Simulation summary

We ran PBEsol on FrNa₂P (#59) and found that its cell length a is 4.957 angstrom, its b lattice parameter is 6.878 angstrom, its lattice constant c is 7.438 angstrom, its D_calc is 3.928 g cm⁻³, its mean distance to the closest neighbouring atom is 3.131 angstrom and its average distance d_avg from Na to the 6 nearest atoms is 2.957 angstrom. We ran r²SCAN+D3(BJ) on a germanium-for-carbon substitution in AgNCO (#11) (6.25% Ge) and found that its cell length a is 3.287 angstrom, its b lattice parameter is 6.165 angstrom, its lattice constant c is 5.663 angstrom, its mean distance between the dopant and its 2 nearest neighbours is 1.681 angstrom and its atomic volume change ΔΩ/Ω_0 is 1.077 %. We ran r2SCAN on Si substituting for C in Sr2IrAuC (P4/mmm) (1 in 6) and found that its cell length a is 5.560 angstrom, its lattice constant c is 3.929 angstrom, its mean distance between the dopant and its 2 nearest neighbours is 2.264 angstrom and its atomic volume change ΔΩ/Ω_0 is 5.132 %. We ran r2SCAN on Ba₂FeBiO₆ (#139) (remark: not the ground state) and found that its cell length a is 5.860 angstrom and its lattice constant c is 8.288 angstrom. We ran r2SCAN on RuCo₃Si₈ (#69) and found that its cell length a is 7.623 angstrom, its b lattice parameter is 7.623 angstrom and its lattice constant c is 10.83 angstrom. We ran r2SCAN on Y₂ScGaN (#123) and found that its cell length a is 4.734 angstrom and its lattice constant c is 4.408 angstrom. When a gallium-for-zinc substitution (next to 12 Zn) in VZn₇ (#225) (1 in 28) is calculated with r2SCAN (remark: doubtful), the cell length a is 7.699 angstrom, the mean distance between the dopant and its 12 nearest neighbours is 2.745 angstrom and the atomic volume change ΔΩ/Ω_0 is 2.344 %. We ran r2SCAN on Na₂MgAlF₇ (#74) and found that its cell length a is 7.028 angstrom, its b lattice parameter is 9.976 angstrom and its lattice constant c is 7.298 angstrom. When Na2MgAlF7 (Imma) is measured, a = 7.06, b = 10, c = 7.303 Å (diffraction, on the paper's own axes). When a cadmium-for-lithium substitution in KLi₂AcBi₂ (#164) (1 in 8) is calculated with r2SCAN, the cell length a is 4.912 angstrom, the lattice constant c is 9.282 angstrom, the mean distance between the dopant and its 3 nearest neighbours is 2.938 angstrom and the atomic volume change ΔΩ/Ω_0 is 0.834 %. We ran r2SCAN on S substituting for O (next to 3 Lu) in Y2LuScO6 (P-6m2) (1 in 18) and found that its cell length a is 3.709 angstrom, its lattice constant c is 12.19 angstrom, its mean distance between the dopant and its 3 nearest neighbours is 2.411 angstrom and its atomic volume change ΔΩ/Ω_0 is 3.218 %. When P substituting for N in Sr2RhPtN (P4/mmm) (1 in 6) is calculated with r2SCAN, the cell length a is 5.408 angstrom, the lattice constant c is 3.815 angstrom, the mean distance between the dopant and its 2 nearest neighbours is 2.118 angstrom and the atomic volume change ΔΩ/Ω_0 is 4.736 %. We ran r2SCAN on ZrPdAs (P31m) and found that its cell length a is 6.727 angstrom and its lattice constant c is 3.967 angstrom.